Q: What does HSE06 give for HfTaN in P4/nmm?
A: The calculated band-gap energy is 0.0 eV.

Q: What does HSE06 give for B3P2Sb in Imm2 (+1.2% uniaxial strain along [100])?
A: The calculated band-gap energy is 1.2 eV.

Experimentally, BP (F-43m) has a band gap of 2.1 eV (indirect).
Task: estimate the HSE06 result for zincblende boron monophosphide.
Answer: calculated band-gap energy 2.0 eV

Q: What does PBEsol+SOC give for tetragonal Ga4 V2 Zn1 in I4/mmm, tetragonal (on the lattice of MgV2Ga4)?
A: The calculated band-gap energy is 0.0 eV.

Task: estimate the HISS result for K2SnZn2Te4 in C2/m.
Answer: calculated band-gap energy 1.2 eV

Q: What does r2SCAN give for cubic Pd1 Sb1 Ta6 in Pm-3, cubic?
A: The calculated band-gap energy is 0.0 eV.

Q: What does LDA give for orthorhombic As2 Ba1 Ca1 Cd1 in Cmc2<sub>1</sub>, orthorhombic?
A: The calculated band-gap energy is 0.6 eV.

Task: estimate the HSE06 result for triclinic Bi5 O12 Sb1 W1 in P1, triclinic (+4.5% biaxial strain in the (010) plane, other dimensions held).
Answer: calculated band-gap energy 3.5 eV

Measurements on unstrained WSe2 (P63/mmc) find a band gap of 1.25 eV (an indirect gap, at an unstated temperature).
Task: estimate the rVV10 result for 2H-tungsten(IV) selenide in P6<sub>3</sub>/mmc, hexagonal (+3% biaxial strain in the (0001) plane).
Answer: calculated band-gap energy 0.7 eV

Q: What does HSE06 give for hexagonal P1 Si2 Zr6 in P-62m, hexagonal (on the lattice of Zr6Al2P)?
A: The calculated band-gap energy is 0.0 eV.

Q: What does HSE06+D3(BJ) give for tetragonal S1 Se3 Ta4 Ti4 in I4mm, tetragonal?
A: The calculated band-gap energy is 0.0 eV.

Q: What does HSE06 give for orthorhombic Ba4 Hf3 O12 Ti1 in Amm2, orthorhombic?
A: The calculated band-gap energy is 4.5 eV.

As measured, unstrained PbO2 (β, P42/mnm) has an optical gap of 1.7 eV.
Q: What does HSE06 give for β-plumbic oxide in P4<sub>2</sub>/mnm, tetragonal (-1.5% uniaxial strain along [100])?
A: The calculated band-gap energy is 0.3 eV.

Q: What does HSE06 give for orthorhombic Ni1 Pb4 in Fmmm, orthorhombic?
A: The calculated band-gap energy is 0.0 eV.

Task: estimate the DD-RSH-CAM result for tetragonal Al1 Au1 Mg2 Te4 in I-42m, tetragonal (at 1.5 GPa).
Answer: calculated band-gap energy 2.5 eV

Q: What does BEEF-vdW give for Y6AlSn in P4/mmm (on the lattice of Sc6AlSn)?
A: The calculated band-gap energy is 0.0 eV.

Task: estimate the PBEsol result for FeGa2Si in P63/mmc (-2.4% biaxial strain in the (0001) plane).
Answer: calculated band-gap energy 0.0 eV

Q: What does mBEEF give for tetragonal Mg2 Pd1 Si2 in P4/mbm, tetragonal?
A: The calculated band-gap energy is 0.0 eV.

Q: What does rev-vdW-DF2 give for trigonal F6 K1 Pt1 Rb1 in P312, trigonal?
A: The calculated band-gap energy is 2.8 eV.

In the lab, HfS2 (P-3m1) shows a band gap of 2.01 eV (CdI2-type layered hexagonal, single crystal, 300 K, optical absorption).
Q: What does mBEEF give for 1T-hafnium(IV) sulfide?
A: The calculated band-gap energy is 1.4 eV.

Q: What does PBEsol+DMFT give for tetragonal Mg1 Ni2 Ta1 in P4/mmm, tetragonal?
A: The calculated band-gap energy is 0.0 eV.

Task: estimate the r²SCAN+rVV10 result for rhombohedral Nb<sub>2</sub>GaC (niobium gallium carbide) in R-3m, rhombohedral.
Answer: calculated band-gap energy 0.0 eV

Task: estimate the HSE06 result for Rb3RhH6 in Fm-3m.
Answer: calculated band-gap energy 4.6 eV

Q: What does HSE06 give for tetragonal Au1 La1 Y4 in P4/mmm, tetragonal (remark: doubtful: it relaxed to a cell whose proportions differ from the given one's by over 8%)?
A: The calculated band-gap energy is 0.0 eV.

Q: What does HSE06 give for rhombohedral Ag1 Au3 Zn4 in R-3m, rhombohedral (+3.38% shear strain between [0001] and [11-20])?
A: The calculated band-gap energy is 0.0 eV.

Q: What does r2SCAN give for trigonal Hg1 Te8 Zn7 in P3m1, trigonal?
A: The calculated band-gap energy is 1.0 eV.

Task: estimate the PBEsol result for cubic Al6 B1 Ga1 N8 in F-43m, cubic.
Answer: calculated band-gap energy 3.1 eV

As measured, unstrained NbTe2 (C2/m) has a band gap of 0 eV (a metal, no gap).
Q: What does HSE12 give for 1T-niobium(IV) telluride in P-3m1, trigonal (+1.5% uniaxial strain along [11-20])?
A: The calculated band-gap energy is 0.0 eV.

Q: What does HSE06 give for NiPd2In3 in P-3m1 (on the lattice of Pd2PtIn3)?
A: The calculated band-gap energy is 0.0 eV.

Q: What does MGGAC give for orthorhombic Ge1 Hf2 O8 Ti1 in Cmmm, orthorhombic?
A: The calculated band-gap energy is 2.4 eV.

Q: What does PBEsol give for orthorhombic Br2 Ca1 Cl1 Na1 in Cmcm, orthorhombic?
A: The calculated band-gap energy is 4.2 eV.

Q: What does HISS+SOC give for trigonal Ag<sub>3</sub>PO<sub>4</sub> (trisilver phosphate) in P-3m1, trigonal?
A: The calculated band-gap energy is 2.1 eV.